Calculated properties

crystal, symmetry, functional, remark, result, expt.
monoclinic Ba2BiTaO6, -, MGGAC, -, calculated band gap 2.84 eV, "Ba2BiTaO6 (R-3): band gap = 3.2 eV (film, 40 nm, optical absorption)"
monoclinic TlInCl2F4, "C2/m, no. 12", r²SCAN+D3(BJ)-ATM, doubtful, hole mass (harmonic mean over directions) 1.353 m_e, -
rhombohedral ordered AlP0.25As0.75, "R3m, no. 160", HSE06, -, calculated band gap 2.08 eV, -
Nb5Ru3, P4/mmm, MACE-MPA-0 (machine-learned potential), without LO-TO splitting, highest zone-center phonon 232 cm-1, -